Q: What does HSE06@PBE give for a 2D sheet of monoclinic Ge<sub>5</sub>SiAsP<sub>5</sub> (Cm, No. 8) (1 ML)?
A: The calculated direct band gap is 2.413 eV.

Task: estimate the MACE-MPA-0 (machine-learned potential) result for orthorhombic FeB<sub>2</sub> (Pnma, No. 62).
Answer: E<sub>form</sub> -0.2 eV atom⁻¹

Q: What does PBEsol give for an oxygen dopant on a phosphorus site (O<sub>P</sub>) in rhombohedral Al<sub>4</sub>PAs<sub>3</sub> (R3m, No. 160) (1-in-4 replacement)?
A: The ΔE<sub>sub</sub> is -1.4 eV.

Task: estimate the MACE-MPA-0 (machine-learned potential) result for an antimony dopant on a tellurium site (Sb<sub>Te</sub>) (site 5 of 5) in trigonal Cd<sub>5</sub>HgSTe<sub>5</sub> (P3m1, No. 156) (1-in-15 replacement).
Answer: ΔE<sub>sub</sub> 1.2 eV

Task: estimate the PET-OMat-S (machine-learned potential) result for orthorhombic GeScSbSe<sub>2</sub>Te<sub>2</sub> (F222, No. 22).
Answer: atomic volume 29 Å3/atom

Q: What does WC give for the (010) surface plane of orthorhombic TiGeO<sub>4</sub> (Cmmm, No. 65) (film thickness 6.4 Å)?
A: The E<sub>vac</sub> − E<sub>VBM</sub> is 7.8 eV.

Task: estimate the rev-vdW-DF2 result for a 2D sheet of trigonal Ge<sub>2</sub>PbC<sub>3</sub> (P3m1, No. 156) (1 ML).
Answer: E<sub>form</sub> 0.9 eV atom⁻¹

Task: estimate the PBE+D3(BJ) result for trigonal LiAgI<sub>2</sub>O<sub>6</sub> (P3, No. 143) (remark: doubtful: it includes the strain energy of another functional's geometry).
Answer: LiIO<sub>3</sub>–AgIO<sub>3</sub> mixing energy (P63 endmembers as reference) 41.05 meV/atom

Task: estimate the PBEsol result for Hg2AsI (R3m).
Answer: near-Fermi-level density of states (DOS, window half-width ≈ 0.4 eV) 0.113 states/eV per atom

Q: What does PBEsol give for BaTeO3 (P21/m)?
A: The atomic volume is 18 Å3/atom.
In the lab, it shows a volume of 18.76 Å³/atom (diffraction).

Task: estimate the SCAN result for the (100) surface plane of tetragonal ZrSiSe (P4/nmm, No. 129) (film thickness 7.2 Å).
Answer: CBM depth below vacuum 4.7 eV

Q: What does PBE+D3 give for a neutral vacant gallium site (Va<sub>Ga</sub>) (site 1 of 3) in rhombohedral Ga<sub>3</sub>AlO<sub>6</sub> (R3, No. 146) (40-atom simulation cell)?
A: The total magnetic moment per cell is 3 Bohr magnetons and the maximum spin magnetic moment on a single atom is 0.421 Bohr magnetons.

Task: estimate the r²SCAN result for the (001) surface plane of cubic AlN (Fm-3m, No. 225) (film thickness 6.1 Å).
Answer: CBM depth below vacuum 1.3 eV
As measured, AlN (phase not stated) has an electron affinity of 1.9 eV (clean surface, approximate).

Q: What does PBE give for a manganese dopant on a cobalt site (Mn<sub>Co</sub>) in B2 CoAl (1-in-16 replacement)?
A: The a is 2.855 Å, the average distance from the dopant site to its 8 nearest neighbors is 2.461 Å and the atomic volume change ΔΩ/Ω<sub>0</sub> is 0.376 %.

Q: What does LDA give for the (10-10) surface plane of trigonal SnGe<sub>3</sub> (P-3m1, No. 164) (H-passivated thin film, t = 7.2 Å)?
A: The E<sub>vac</sub> − E<sub>VBM</sub> is 4.2 eV.

Q: What does PBE+D3(BJ) give for a 2D sheet of hexagonal Al<sub>2</sub>SeS (P6<sub>3</sub>mc, No. 186) (1 ML)?
A: The E<sub>vac</sub> − E<sub>VBM</sub> is 6.0 eV.

Task: estimate the LDA result for a 2D sheet of trigonal HfSeTe (P3m1, No. 156) (3 layers thick).
Answer: near-Fermi-level density of states (DOS, window half-width ≈ 0.2 eV) 0.236 states/eV per atom

Q: What does PBE0@PBE give for a film, in (0001) orientation, of In<sub>2</sub>O<sub>3</sub> (≈10 Å thick, In → Y substitution at the outermost In sites)?
A: The CBM depth below vacuum is 1.4 eV.

Q: What does LDA give for an aluminum dopant on a zinc site (Al<sub>Zn</sub>) in rhombohedral K<sub>4</sub>ZnAsP (R3m, No. 160) (1-in-4 replacement) (remark: doubtful)?
A: The total magnetic moment per cell is 0.233 Bohr magnetons and the maximum spin magnetic moment on a single atom is 0.042 Bohr magnetons.

Task: estimate the PBEsol result for monoclinic K<sub>8</sub>Sn<sub>3</sub>SiO<sub>12</sub> (Pm, No. 6).
Answer: electron effective mass 0.44 m_0

Q: What does PBE+D3(BJ) give for HfZrSe3Te (Pm)?
A: The E<sub>form</sub> is -1.2 eV atom⁻¹.

Task: estimate the PBE+D3(BJ) result for rock salt BaS (Fm-3m, No. 225).
Answer: atomic volume 33 Å3/atom
When it is measured, the volume is 32.58 Å³/atom (diffraction).

Q: What does PBEsol give for the (100) surface plane of orthorhombic MgAl<sub>2</sub> (Cmcm, No. 63) (film thickness 8.3 Å) (remark: doubtful: it includes the strain energy of another functional's geometry)?
A: The surface energy is 1.0 J/m².

Task: estimate the HSE06@PBE result for a sheet of Hg6Si2O7.
Answer: calculated largest E<sub>g</sub> near the Fermi energy 3.510 eV and calculated energy gap between occupied and unoccupied states 3.510 eV